Calculated properties

With r²SCAN, we obtain for BiCaClO$_{2}$ (P2$_{1}$/m) a r2SCAN-calculated ε$_{inf}$ of 3.79.
Calculations on Sm3TaO7 (C2221) with r²SCAN yield a r2SCAN-calculated ε$_{inf}$ of 4.31.
Calculations on AlAuCd$_{2}$Se$_{4}$ (I$\bar{4}$2m) with r²SCAN yield a r2SCAN-calculated ε$_{inf}$ of 7.49.
With r²SCAN, we obtain for tricadmium silicate (Cd$_{3}$SiO$_{5}$) (P4/nmm) a r2SCAN-calculated ε$_{inf}$ of 4.02.
Calculations on Al6Ge5 (R-3c) with r²SCAN yield a r2SCAN-calculated ε$_{inf}$ of 27.41.
Calculations on BaVN2 (Cmce) with r²SCAN yield a r2SCAN-calculated ε$_{inf}$ of 13.78.
In experiments on MgAl2O4 (Fd-3m), the electronic permittivity is 3 (square of refractive index). With r²SCAN, we obtain for normal spinel magnesium aluminate a r2SCAN-calculated ε$_{inf}$ of 2.90.
Calculations on Bi$_{2}$Ca$_{4}$O$_{9}$ (P$\bar{3}$c1) with r²SCAN yield a r2SCAN-calculated ε$_{inf}$ of 4.05.
With r²SCAN, we obtain for calcium metaborate-I a r2SCAN-calculated ε$_{inf}$ of 2.73.
With r²SCAN, we obtain for AgCdInS$_{3}$ (Cm) a r2SCAN-calculated ε$_{inf}$ of 6.38.
Calculations on Ga$_{4}$O$_{9}$Sr$_{3}$ (P$\bar{1}$) with r²SCAN yield a r2SCAN-calculated ε$_{inf}$ of 3.11.
With r²SCAN, we obtain for BaCu$_{2}$GeS$_{4}$ (P3$_{1}$21) a r2SCAN-calculated ε$_{inf}$ of 7.04.
With r²SCAN, we obtain for corundum-type Mg$_{4}$O$_{9}$Ta$_{2}$ (P$\bar{3}$c1) a r2SCAN-calculated ε$_{inf}$ of 3.59.
Calculations on Br$_{4}$Rb$_{2}$Sr (Cmce) with r²SCAN yield a r2SCAN-calculated ε$_{inf}$ of 2.47.
In the lab, SnSe (Pnma) shows an electronic permittivity of 18 (single crystal, along b, 295 K, far-infrared reflectance). Calculations on alpha-SnSe (Pnma) with r²SCAN yield a r2SCAN-calculated ε$_{inf}$ of 15.03.
With r²SCAN, we obtain for Cd$_{4}$SSe$_{3}$ (Pmn2$_{1}$) a r2SCAN-calculated ε$_{inf}$ of 6.12.
With r²SCAN, we obtain for cryolite-type potassium hexafluoroyttrate (P2$_{1}$/c) a r2SCAN-calculated ε$_{inf}$ of 1.95.
Calculations on perovskite bismuth indate (Pna2$_{1}$) with r²SCAN yield a r2SCAN-calculated ε$_{inf}$ of 5.37.
Calculations on Au$_{2}$BaS$_{4}$Sn (C222$_{1}$) with r²SCAN yield a r2SCAN-calculated ε$_{inf}$ of 6.86.
Calculations on AgAlSe$_{4}$Zn$_{2}$ (I$\bar{4}$2m) with r²SCAN yield a r2SCAN-calculated ε$_{inf}$ of 6.34.
With r²SCAN, we obtain for HgTe$_{4}$Zn$_{3}$ (I$\bar{4}$2m) a r2SCAN-calculated ε$_{inf}$ of 8.87.
Calculations on beta-TaON (P21/c) with r²SCAN yield a r2SCAN-calculated ε$_{inf}$ of 7.90.
With r²SCAN, we obtain for BeCu$_{2}$SiTe$_{4}$ (I$\bar{4}$2m) a r2SCAN-calculated ε$_{inf}$ of 10.71.
Calculations on stannite Cu$_{2}$GeHgS$_{4}$ with r²SCAN yield a r2SCAN-calculated ε$_{inf}$ of 10.51.